Simulation summary

## AuP7Zn4 in P1, dopants close together
r2SCAN+SOC results
computed largest energy gap near the Fermi level: 0.624 eV
computed electronic gap between occupied and empty levels: 0.624 eV

## RhSn2 in I4/mcm, substitutional Nb on the Rh site (NbRh), sublattice concentration 1/8
PET-MAD-S 1.6 (machine-learned potential) results
substitution energy: 1.3 eV

## La2Pd4ZnAl3 in C222
DFT (r2SCAN) results
remark: doubtful: a reported test of magnetic order or of stability may not show what is said of it
unit-cell parameter a: 6.077 Å
cell parameter along the b axis: 6.447 Å

## Sc4ZrN5 in Immm, (010) surface, 6.7 Å film
DFT (r2SCAN) results
surface energy σ: 1.5 J/m2

## CTi2V in P63/mmc
HSE03 results
remark: doubtful: the cell's symmetry or starting geometry may have kept it from a lower structure
DOS within ~0.4 eV of E_F: 0.770 states/eV per atom

## Ag3Pt2 in R-3m
MS-PBEl results
DOS within ~0.2 eV of E_F: 0.372 states/eV per atom

## Ga2MgPd4Sc in P4/mmm, substitutional Co on the Pd site (CoPd), sublattice concentration 1/16
DFT (r2SCAN) results
unit-cell parameter a: 4.455 Å
c: 6.173 Å
⟨d_NN⟩ (dopant site, 14-fold coordination): 2.866 Å
relative change in mean atomic volume: -0.727 %

## AuLaO(101) surface in P4/nmm, 7.0 Å thin film
r2SCAN+D3(BJ)-ATM results
electron affinity χ: 2.9 eV

## scheelite-type GeO4Zr, substitutional Ga on the Zr site (GaZr), sublattice concentration 1/8
SCAN+rVV10 results
total spin magnetic moment of the cell: 0.999 μB
max. atomic spin moment m_s: 0.072 μB

## Hf2NiTi(110) surface in P4/mmm, 8.8 Å thin film
DFT (r2SCAN) results
work function: 3.8 eV

## H4Na2Ni in I4/mmm, neutral Li in an interstitial position (Li_i), supercell of 35 atoms
r2SCAN+rVV10 results
DOS within ~0.4 eV of E_F: 0.163 states/eV per atom

## HfS4Se2Zr2 in P-3m1, neutral vacant Se site (VSe), supercell of 63 atoms
DFT (LDA) results
remark: doubtful: the moment doesn't fit the electron count, so bands are partly filled on this k-mesh
total spin magnetic moment of the cell: 0.666 μB
max. atomic spin moment m_s: 0.059 μB

## AgAu2In4Pd4Zn in Cm
DFT (PBEsol) results
remark: doubtful: the cell and its end members may not have kept one structure
mixing enthalpy with respect to P3m1 AuAgPd2In2 and P3m1 AuZnPd2In2: -1.207 meV atom⁻¹

## Ge2MgO6Sn(001) surface in C2/c, 10.7 Å thin film
HISS results
VBM depth below vacuum: 7.0 eV

## AgDySb2 in P4/nmm
hybrid DFT (HSE06) results
net magnetization: 1.2 μB per atom
expt.: saturation moment per atom 2.525 μB (in a saturating field, in the basal plane, 2 K, magnetisation)

## Sc6AlSn in P4/mmm, Cd substituting for Sn, 1 in 4
r2SCAN+SOC results
remark: doubtful: it includes the strain energy of another functional's geometry
substitution energy: 1.1 eV

## In2MgSe4 in P-42m, substitutional As on the Se site (AsSe), sublattice concentration 1/16
DFT (r2SCAN) results
total spin magnetic moment of the cell: 1 μB
max. atomic spin moment m_s: 0.493 μB

## Hf3O8Ti in P-43m, neutral O self-interstitial (O_i), 24 atoms per supercell, pure elements as reference
LAK results
remark: doubtful: it includes the strain energy of another functional's geometry
formation energy: 2.6 eV

## LaVN2 in P3121
DFT (PBEsol) results
formation enthalpy: -1.3 eV atom⁻¹

## AsBa2BiCd in Cmc21, substitutional C on the As site (CAs), sublattice concentration 1/6
hybrid DFT (HSE06) results
remark: doubtful: it includes the strain energy of another functional's geometry
substitution energy: 5.5 eV

## Mo6VW5 in Immm, neutral vacant Mo site (Va_Mo) (next to 1 V and 7 W), supercell of 24 atoms
DFT (r2SCAN) results
DOS within ~0.4 eV of E_F: 0.526 states/eV per atom

## Ga2In2P3Sb in Pm, substitutional Se on the Sb site (SeSb), sublattice concentration 1/4
PET-OMAD-S (machine-learned potential) results
substitution energy: -1.4 eV

## GeScSe in P4/nmm, substitutional Y on the Sc site (YSc), dopant: Y, 25%
DFT (PBEsol) results
DOS within ~0.4 eV of E_F: 0.414 states/eV per atom

## C4HfW2Zr(010) surface in C2/m, 4.7 Å thin film
hybrid DFT (HSE06) results
computed energy band gap: 0.0 eV

## Cd4SSeTe2 in Pmm2, neutral Se-on-Te antisite, 32-atom cell
r2SCAN+D3(BJ) results
computed largest energy gap near the Fermi level: 0.953 eV
computed electronic gap between occupied and empty levels: 0.953 eV

## MoS8Ta2V in Pmm2, neutral S-on-Ta antisite (S_Ta) (site 1 of 2), 24 atoms per supercell, pure elements as reference
PET-OMat-S (machine-learned potential) results
remark: doubtful: it includes the strain energy of another functional's geometry
formation energy: 5.8 eV

## Ga6SSe3Te2 in Cm, 2D sheet, 1L
r2SCAN+D3(BJ) results
remark: doubtful
electron affinity χ: 3.6 eV

## GeSc2Se4 in I41/amd, substitutional Bi on the Ge site (BiGe), sublattice concentration 1/4
DFT (r2SCAN) results
unit-cell parameter a: 8.050 Å
c: 11.36 Å
⟨d_NN⟩ (dopant site, 4-fold coordination): 2.791 Å
relative change in mean atomic volume: 1.918 %

## CoPd3(100) surface in I4/mmm, 3.8 Å thin film
hybrid DFT (HSE06) results
computed energy band gap: 0.0 eV

## Bi4Sc5Se(100) surface in I4/mmm, 8.3 Å thin film
DFT (r2SCAN) results
surface energy σ: 0.9 J/m2

## HfTi3O8 in Immm
DFT (r2SCAN) results
unit-cell parameter a: 6.051 Å
cell parameter along the b axis: 6.560 Å
c: 6.613 Å

## CrLaS3(001) surface in Pnma, 6.5 Å thin film
DFT (PBEsol) results
surface energy σ: 0.9 J/m2